wurtzite indium nitride, +1.5% biaxial strain in the (0001) plane, other dimensions held / GFN1-xTB (tight binding) (remark: without LO-TO splitting) / ω_max(Γ) 418 1/cm; vs measured: InN (F-43m): highest zone-centre phonon = 457 cm⁻¹ (film, Raman scattering)
HfCrFe2 [P4/mmm], -3.6% uniaxial strain along [001] / DFT (PBEsol) (remark: without LO-TO splitting) / ω_max(Γ) 287 1/cm
CSi3 [Pmn2_1] / GFN1-xTB (tight binding) (remark: without LO-TO splitting) / ω_max(Γ) 615 1/cm
Al4B4N4As3P [P-6m2], +4.5% biaxial strain in the (0001) plane, other dimensions held / PBE+D3(BJ) (remark: without LO-TO splitting) / ω_max(Γ) 842 1/cm
Ti4Cu5Ni [P4/mmm] / MACE-MPA-0 (machine-learned potential) (remark: without LO-TO splitting) / ω_max(Γ) 238 1/cm
PtPd3SiGe3 [Pm] / SevenNet-l3i5 (machine-learned potential) (remark: without LO-TO splitting) / ω_max(Γ) 310 1/cm
VTa2Si6 [Fmmm] / SevenNet-l3i5 (machine-learned potential) (remark: without LO-TO splitting) / ω_max(Γ) 429 1/cm
silver arsenide [Pmm2] / DFT (PBEsol) (remark: without LO-TO splitting) / ω_max(Γ) 166 1/cm
In3GaN3As [P3m1], +4.5% shear strain between [0001] and [11-20] / DFT (PBEsol) (remark: without LO-TO splitting) / ω_max(Γ) 538 1/cm
ordered GaTe0.5S0.5 [P4/mmm] / PET-OMAD-S (machine-learned potential) (remark: without LO-TO splitting) / ω_max(Γ) 197 1/cm
L21 ZrCu2Al / DFT (PBEsol) (remark: without LO-TO splitting) / ω_max(Γ) 264 1/cm
MgAl2S2Se2 [R-3m], -2.4% biaxial strain in the (0001) plane / MACE-MPA-0+D3(BJ) (machine-learned potential) (remark: without LO-TO splitting) / ω_max(Γ) 575 1/cm